First-principles data

SrNa2Se2 (#164), (11-20) biaxial strain, ε∥ = +2%, ε⊥ = 0
functional: r2SCAN0
calculated energy gap: 4.19 eV

Nb4B2SnSe (#187)
functional: optB86b-vdW
calculated energy gap: 0.00 eV

ZrCdN2 (#156)
functional: DFT (PBEsol)
calculated energy gap: 1.34 eV

PbSr3O4 (#221), at the lattice parameters of Sr3CaO4
functional: hybrid DFT (HSE06)
calculated energy gap: 2.04 eV

Zn2MgO3 (#164), (0001) biaxial strain, ε = +0.8%
functional: DFT (PBEsol)
calculated energy gap: 1.53 eV
observed: Zn2MgO3 (alloy, P63mc): band gap = 3.99 eV (film, optical transmission)

HfZrV6Ge4 (Amm2), +1.2% biaxial strain in the (001) plane
functional: HISS
calculated energy gap: 0.00 eV

FeTa2Si2 (#127), pressurized to 8 GPa
functional: PBEsol+DMFT
calculated energy gap: 0.00 eV

MnFe (P-3m1)
functional: hybrid DFT (HSE06)
calculated energy gap: 0.00 eV

Al5Ga3N7P (#156)
functional: hybrid DFT (HSE06)
calculated energy gap: 0.00 eV

C28H18N6 (P-1)
functional: HSE06+D3
calculated energy gap: 0.62 eV

ScYC3N6 (#8)
functional: vdW-DF-C09
calculated energy gap: 1.93 eV

GeSi5C2 (#6)
functional: hybrid DFT (HSE06)
calculated energy gap: 0.00 eV

CrSe (P63/mmc)
functional: hybrid DFT (HSE06)
calculated energy gap: 0.00 eV

Ga2In4P5As (#156), uniaxially strained by +4.5% along [1-100], zero transverse strain
functional: evGW0@r2SCAN
calculated energy gap: 0.64 eV

C18H10Cl2N2 (P21/c)
functional: HSE06+D3
calculated energy gap: 2.92 eV

GaCo6Fe5 (#65), [001]–[010] shear strain: +0.75%
functional: hybrid DFT (HSE06)
calculated energy gap: 0.00 eV

dicobalt boride (#140), under uniaxial strain of -0.5% in the [110] direction
functional: hybrid DFT (HSE06)
calculated energy gap: 0.00 eV
observed: unstrained Co2B (I4/mcm): band gap = 0 eV (a metal, no gap)

ZnCdMg2S4 (#156), P3m1 atomic arrangement with 40% mixed pairs
functional: DFT (r2SCAN)
calculated energy gap: 2.51 eV

Ni2YB2 (#70), under uniaxial strain of +1% in the [001] direction
functional: hybrid DFT (HSE06)
calculated energy gap: 0.00 eV

C5H8F4N2O (#15), pressurized to 2 GPa
functional: HSE06+D3(BJ)
calculated energy gap: 6.38 eV

Mg2Pb (Fm-3m)
functional: DFT (PBEsol)
calculated energy gap: 0.00 eV

Ni2Fe2Re3 (#44), pressurized to 15 GPa
functional: DFT (r2SCAN)
calculated energy gap: 0.00 eV

GaSiSbN4 (#146)
functional: hybrid DFT (HSE06)
calculated energy gap: 2.75 eV

Fe3CoPdIr (P3m1)
functional: PBEsol+DMFT
calculated energy gap: 0.00 eV